DFT results

tetragonal Pb2Sn2TeSSe2 [P4/mmm], +0.75% equibiaxial strain in (100) / LDA / energy relative to the unstrained cell 1.019 meV/atom / mean in-plane stress, positive in tension 0.783 GPa
γ-TiAl / PBE / lattice constant a 2.825 Å / lattice constant c 4.066 Å / density 3.830 g/cm³ / mean distance to the nearest neighbour 2.825 Å; vs observed: TiAl (tetragonal P4/mmm): a = 2.826, c = 4.074 Å (phase in multiphase Dy-doped Ti-Al alloy, XRD Rietveld refinement); TiAl (γ, P4/mmm): density 3.83 g/cm³
In2GaN3 [Cm] / PBEsol / energy relative to the Imm2 order 15.55 meV/atom
trigonal SnHfS$_{4}$ [P3m1, trigonal] / PBE+D3(BJ) / theoretical band gap 1.03 eV
Al3B3N5P [Amm2] / r²SCAN / formation energy -0.43 eV/atom
filled skutterudite LaFe$_{4}$P$_{12}$, uniaxial strain ε = -2.4% along [111] / RPBE / theoretical band gap 0.00 eV; vs observed: unstrained LaFe4P12 (Im-3): band gap 0 eV (a metal, no gap)
monoclinic In$_{2}$Ga$_{3}$AlN$_{6}$ [Cm, monoclinic], ε$_{biax}$ = -0.75% in the (100) plane / PBEsol (remark: doubtful) / hole mass (harmonic mean over directions) 0.312 m_e
orthorhombic ZrTi$_{3}$O$_{8}$ [C222, orthorhombic], uniaxial strain ε = -2.4% along [001] / GFN1-xTB (tight binding) / energy relative to the unstrained cell 3.141 meV/atom / uniaxial stress, positive in tension -3.828 GPa
Al2NP [P-4m2], +2.4% biaxial strain in the (110) plane / PBE (remark: without LO-TO splitting) / highest zone-center phonon frequency 490 cm-1
SnMgS2 [P4mm] / TASK / mean electron effective mass 0.30 m_e
rhombohedral SrFe$_{2}$HfO$_{6}$ [R32, rhombohedral] / PBEsol (remark: doubtful) / formation energy -2.20 eV/atom
CaCu5-type LaCu$_{5}$ / PBE (remark: doubtful: it includes the strain energy of another functional's geometry) / formation energy -0.12 eV/atom; vs observed: formation enthalpy -75.7 kJ/mol (298 K)
cubic Ni$_{2}$AgSn [Fm-3m, cubic], uniaxial strain ε = +3% along [111] / WC / density of states within about 0.2 eV of the Fermi level 0.553 states/eV per atom / mean Fermi velocity 6.250 10⁵ m/s
trigonal WMoN$_{2}$ [P3m1, trigonal], at a pressure of 6 GPa / PBEsol / theoretical band gap 0.00 eV
orthorhombic AuNi$_{9}$In$_{2}$ [Cmmm, orthorhombic], at a pressure of 6 GPa / PBE / net magnetic moment 0.23 μB/atom
cubic VRuSb [F-43m, cubic], lattice fixed to that of NbRuSb / GW (G₀W₀@PBE) / theoretical band gap 0.58 eV